DFT results

formula, space group, case, theory, remark, result, experimental value
SnScZr5Mg, Amm2, -, LDA, -, formation energy per atom -0.2 eV per atom, -
ZnTi2Ge3, Amm2, -, LDA, -, DOS within ~0.2 eV of E_F 0.518 states/eV per atom, -
ordered Hg0.5Zn0.5Se0.5Te0.5, P3m1, "neutral V(Zn) center (next to 3 Se and 1 Te), 32 atoms per supercell, pure elements as reference", HSE06, doubtful: it includes the strain energy of another functional's geometry, E_f 3.1 eV, -
BaCa3Sr2Fe2O12, P-4, -, r2SCAN, doubtful: the cell and its end members may not have kept one structure, formation energy referenced to the I4/m phases of Ba2SrFeO6 and Ca2SrFeO6 21.53 meV atom⁻¹, -
α-Po(311) slab, -, 11.9-Å-thick slab, PBEsol, -, surface energy σ 0.3 J/m^2, -
Ga4Zn4YLa, Cmmm, -, r2SCAN, -, average volume per atom 19 Å³ per atom, -
BaZnAlSi2, I-4m2, -, HSE06, -, DOS within ~0.2 eV of E_F 0.333 states/eV per atom, -
Ni3Pt4Co3Fe6, Cmmm, -, HSE06, -, DOS within ~0.4 eV of E_F 0.238 states/eV per atom; spin polarisation near the Fermi level -36.05 %; largest single-site spin moment (m_max) 3.454 Bohr magnetons, -
InCa3N3, Cmcm, -, SevenNet-l3i5 (machine-learned potential), -, formation energy per atom -0.6 eV per atom, -
La6C2BiSb, Fm-3m, -, PBEsol, -, polycrystalline longitudinal sound velocity 4.080 km/s; polycrystalline transverse sound velocity 2.353 km/s; elastic-constant Debye temperature T_D 259.1 K, -
post-perovskite MgGeO3, Cmcm, "Nb(Mg) center, 1/6 substitution", r2SCAN, "doubtful: the moment doesn't fit the electron count, so bands are partly filled on this k-mesh", net μ_spin per cell 2.009 Bohr magnetons; largest single-site spin moment (m_max) 1.507 Bohr magnetons, -
BaFe2H6, -, "(10-11) film, about 9 Å thick (on the ordered crystal's own axes), with F for the outermost H", HSE06, -, DOS within ~0.2 eV of E_F 0.018 states/eV per atom; largest single-site spin moment (m_max) 3.207 Bohr magnetons, -
ordered Hf0.5Ti1.5C, P6_3/mmc, "neutral V(Hf) center, simulation box of 48 atoms", HISS, -, DOS within ~0.4 eV of E_F 0.423 states/eV per atom, -
Ti6NbZrSi8, P2/m, "neutral V(Ti) center (site 3 of 4), 32 atoms per supercell, pure elements as reference", TM, doubtful: it includes the strain energy of another functional's geometry, E_f 2.2 eV, -
MgSr2PoO6, C2/m, "neutral V(Sr) center, simulation box of 30 atoms", HSE06, -, calculated largest gap near E_F 3.361 eV; calculated E_LUMO − E_HOMO 0.000 eV; net μ_spin per cell 2 Bohr magnetons; largest single-site spin moment (m_max) 0.649 Bohr magnetons, -
HgPb2S3, C2/m, -, r2SCAN, -, calculated band gap 0.7 eV, -
PdPt2Se6, P-31m, -, PBEsol+DMFT, -, maximum long-time d-shell magnetic moment in the paramagnetic phase 0.052 Bohr magnetons; largest unscreened (instantaneous) d-shell local moment 0.944 Bohr magnetons; QP mass enhancement 1.028, -
NiCo2TiSi2(100) slab, Pmn2_1, 7.2-Å-thick slab, OFR2, doubtful: it includes the strain energy of another functional's geometry, surface energy σ 2.4 J/m^2, -
MgY3Pd2CuAl2, Amm2, "(010) surface, 12.3 Å film", r2SCAN+rVV10, -, vacuum work function 3.0 eV, -
Bi2Se3, R-3c, "neutral Se interstitial, 30-atom cell", PBEsol, -, maximum host-atom displacement Δr_max 1.228 Å, -
γ''-FeN, -, -, HSE03, -, DOS within ~0.4 eV of E_F 0.338 states/eV per atom, -
NbSe2Br2, C2/m, "sheet, 1 layer", r2SCAN+D3(BJ)-ATM, -, formation energy per atom -1.0 eV per atom, -
D019 Fe3Ge, -, -, r2SCAN, -, DOS within ~0.4 eV of E_F 0.534 states/eV per atom; spin polarisation near the Fermi level -19.96 %; largest single-site spin moment (m_max) 2.477 Bohr magnetons, "ordered moment 2 μB (hexagonal kagome, Mn3Sn type, for Fe)"
SnI2, C2/m, "freestanding sheet, 2-layer slab", r2SCAN+rVV10, -, ionization potential 6.0 eV, "SnI2 (C2/m): ionisation energy 5.64 eV (film, UPS)"
AuIr2Ta2, P4/mbm, "Ti(Ta) center, dopant: Ti, 25%", r2SCAN, -, DOS within ~0.4 eV of E_F 0.544 states/eV per atom, -
Mo2WSe3Te3, -, freestanding sheet, sX-LDA, doubtful, electron affinity 3.6 eV, -
ordered Sc6IrTe1.5Se0.5, P-6, -, BEEF-vdW, -, average volume per atom 22 Å³ per atom, -
AgLuTe2(11-20) slab, P-3m1, 10.6-Å-thick slab, HSE06, -, calculated lowest direct bandgap 1.684 eV, -
Ga4In2PAs5, P3m1, "Pb(In) center (next to 1 As and 3 P), 1/8 substitution", DSH, doubtful, net μ_spin per cell 0.000 Bohr magnetons; largest single-site spin moment (m_max) 0.000 Bohr magnetons, -
ordered Hf0.75Ti0.25Se2, -, "neutral V(Se) center (site 4 of 4) in a sheet, simulation box of 36 atoms", r2SCAN, -, distance between the outermost atomic planes 3.277 Å; average displacement of first-nearest-neighbor atoms away from the defect site 0.381 Å; maximum host-atom displacement Δr_max 0.407 Å, -
Ge6TeSe5(010) slab, Cm, 5.9-Å-thick slab, rev-vdW-DF2, -, ionization potential 5.3 eV, -
NbSe2, P63/mmc, "Ge substituting for Se (site 2 of 2), 1 in 32", r2SCAN+rVV10+SOC, -, DOS within ~0.4 eV of E_F 0.592 states/eV per atom, -